DFT results

Task: estimate the GW (G₀W₀@PBE) result for ordered Ga₀.₇₅Al₀.₂₅P (Cm) (+3% isotropic strain within the (001) plane).
Answer: computed E_gap 1.84 eV

In the lab, ZnIn2Te4 (I-4) shows a highest zone-centre phonon of 171 cm⁻¹ (far-infrared reflectivity).
Q: What does PET-OMat-S (machine-learned potential) give for ZnIn₂Te₄ (I4̄) (remark: without LO-TO splitting)?
A: The highest optical phonon frequency at Γ is 168 cm⁻¹.